{"compound": "Sb4Se3", "space_group": "R-3m", "system": "+2% uniaxial strain along [1-100], other dimensions held", "method": "rev-vdW-DF2", "remark": "without LO-TO splitting", "top optical phonon [cm-1]": 182}
{"compound": "SnAg5", "space_group": "C2, No. 5", "system": "biaxial ε∥ = -1%, (100) plane", "method": "PBEsol", "remark": "without LO-TO splitting", "top optical phonon [cm-1]": 171}
{"compound": "GaHgBr", "space_group": "P3m1, No. 156", "method": "rev-vdW-DF2", "remark": "without LO-TO splitting", "top optical phonon [cm-1]": 113}
{"compound": "Pt5Ta", "space_group": "C2/m, No. 12", "system": "biaxial ε∥ = -3%, (001) plane", "method": "EAM (force field)", "remark": "without LO-TO splitting", "top optical phonon [cm-1]": 165}
{"compound": "NbCsNa2O4", "space_group": "I-42m, No. 121", "system": "biaxial ε∥ = -3%, (001) plane", "method": "BLYP+D3(BJ)", "remark": "without LO-TO splitting", "top optical phonon [cm-1]": 799}
{"compound": "MgHf2Zr", "space_group": "P4mm", "method": "PBEsol", "remark": "without LO-TO splitting", "top optical phonon [cm-1]": 225}
{"compound": "Pt5Au", "space_group": "P4/mmm", "system": "+2.4% biaxial strain in the (001) plane", "method": "EAM (force field)", "remark": "without LO-TO splitting", "top optical phonon [cm-1]": 145}
{"compound": "TaW3", "space_group": "Immm", "system": "+2% biaxial strain in the (001) plane", "method": "rev-vdW-DF2", "remark": "without LO-TO splitting", "top optical phonon [cm-1]": 209}
{"compound": "N (nitrogen)", "space_group": "C2/c, No. 15", "system": "external pressure of 2 GPa", "method": "HSE06+D3(BJ)", "remark": "without LO-TO splitting", "top optical phonon [cm-1]": 2563, "observed": "N2 (Pa-3) at ambient pressure: highest zone-centre phonon 2328 cm⁻¹ (Raman)"}
{"compound": "In3CuLa4", "space_group": "Pmm2, No. 25", "method": "PBEsol", "remark": "without LO-TO splitting", "top optical phonon [cm-1]": 169}
{"compound": "Fe2Se3 (iron(III) selenide)", "space_group": "R-3c, No. 167", "method": "HSE06", "remark": "without LO-TO splitting", "top optical phonon [cm-1]": 346}
{"compound": "WKCs2F6", "space_group": "Fm-3m, No. 225", "method": "PET-MAD-S 1.6 (machine-learned potential)", "remark": "without LO-TO splitting", "top optical phonon [cm-1]": 529}